Simulation summary

Calculations on Mg4IrRhSn2 [P-6m2] with PET-OMAD-S (machine-learned potential) (remark: without LO-TO splitting) yield a maximum zone-center phonon frequency (no LO-TO splitting) of 296 cm^-1.
With r²SCAN+D3(BJ), we obtain for 1T-HfSe2 [P-3m1] (+1% uniaxial strain along [0001]) an average volume per atom of 25.3 Å³/atom.
Calculations on BeK₂GeTe₄ [#82] with PET-OMat-S (machine-learned potential) yield a bulk modulus B of 20 GPa.
With r2SCAN meta-GGA, we obtain for La₆SbAs₃Se₂ [#5] an average volume per atom of 30.2 Å³/atom.
With GGA-PBEsol, we obtain for the barium strontium hafnium selenide Ba₃SrHf₂Se₈ [#5] a static dielectric constant κ of 10.8.
With GGA-PBEsol, we obtain for hexagonal diamond Si [#194] (+1.5% shear strain between [1-100] and [0001]) (remark: without LO-TO splitting) a maximum zone-center phonon frequency (no LO-TO splitting) of 505 cm^-1. In the lab, unstrained Si (4-layer polytype, P63/mmc) shows a highest zone-centre phonon of 516 cm⁻¹ (powder, Raman at room temperature).
Calculations on Mg₂AsP₇ [#1] with r2SCAN meta-GGA yield a wavenumber of the lowest-lying optical phonon at the Brillouin zone centre (negative if imaginary) of 114.9 cm^-1.
Calculations on the Mn-Pt-Pd compound Mn₂PtPd [#123] with SevenNet-0 (machine-learned potential) (remark: not the ground state) yield a Voigt–Reuss–Hill shear modulus of 31.31 GPa, an E_VRH of 88.19 GPa, a stiffness matrix element C11 of 219.3 GPa, a stiffness matrix element C12 of 99.72 GPa, a stiffness matrix element C13 of 156.0 GPa and a stiffness matrix element C33 of 188.1 GPa.
Calculations on the calcium gold arsenide Ca₂AuAs [#225] with HSE06 hybrid DFT yield a computed direct band gap of 0.406 eV.
Calculations on the Ti-Pd compound TiPd₇ [#139] (-1.2% biaxial strain in the (100) plane) with GGA-PBEsol (remark: without LO-TO splitting) yield a maximum zone-center phonon frequency (no LO-TO splitting) of 237 cm^-1.
With PET-MAD-S 1.6 (machine-learned potential), we obtain for YZn2Al [R-3m] a bulk modulus B of 76 GPa.
Calculations on AuInAg2 [P4/mmm] with r2SCAN meta-GGA (remark: doubtful) yield an average band velocity magnitude at E_F of 10.15 10⁵ m/s.
Calculations on CNb₂ [#164] with HSE06 hybrid DFT yield a DOS within ~0.4 eV of E_F of 0.274 states/eV per atom.
With GGA-PBEsol, we obtain for the copper indium oxide CuInO₂ [#12] (remark: doubtful: it relaxed to a cell whose proportions differ from the given one's by over 8%) a Voigt–Reuss–Hill shear modulus of 36.85 GPa, an E_VRH of 101.3 GPa, a stiffness matrix element C11 of 177.5 GPa, a stiffness matrix element C12 of 77.49 GPa, a stiffness matrix element C13 of 108.7 GPa and a stiffness matrix element C33 of 336.8 GPa.
Calculations on Ba2NiCuAs2 [P-6m2] with GGA-PBEsol (remark: doubtful) yield a room-temperature resistivity of 36.6 μΩ·cm.
With GGA-PBEsol, we obtain for the Hf-Ir-Ga compound HfIr₂Ga [#139] (remark: without LO-TO splitting) a maximum zone-center phonon frequency (no LO-TO splitting) of 199 cm^-1.
With r2SCAN meta-GGA, we obtain for SnHgAg₂S₂Te₂ [#5] a D_calc of 6.145 g cm⁻³, an average nearest-neighbour interatomic distance of 2.575 Å, an a of 13.77 Å, a lattice parameter b of 6.082 Å, a c-axis lattice parameter of 6.088 Å and an angle between the a and c axes of the conventional cell of 115.1 °.
Calculations on the indium cobalt nickel antimonide In₂CoNiSb₂ [#160] (+1% biaxial strain in the (10-10) plane) with r2SCAN meta-GGA yield a wavenumber of the lowest-lying optical phonon at the Brillouin zone centre (negative if imaginary) of 75.55 cm^-1.
Calculations on the cesium zinc oxide Cs₂ZnO₂ [#72] with GGA-PBEsol yield an average volume per atom of 21.9 Å³/atom.
With HISS+SOC, we obtain for the yttrium indium scandium telluride YInSc₂Te₂ [#99] (-0.8% biaxial strain in the (001) plane) a computed band-gap energy of 0.00 eV.
Calculations on the Zr-Pd-In compound ZrPd₂In [#194] with r²SCAN+rVV10 yield a ΔE_f of -0.71 eV/atom.
Calculations on chalcopyrite-type CuPN₂ (+1.5% uniaxial strain along [110]) with GGA-PBEsol (remark: without LO-TO splitting) yield a maximum zone-center phonon frequency (no LO-TO splitting) of 978 cm^-1.
Calculations on LiGeP₂ [#122] with MACE-MPA-0 (machine-learned potential) yield an average volume per atom of 21.3 Å³/atom.
With DFT-LDA, we obtain for the sodium yttrium scandium sulfide Na₂YScS₄ [#10] (remark: doubtful) an average electron effective mass of 0.58 m_e.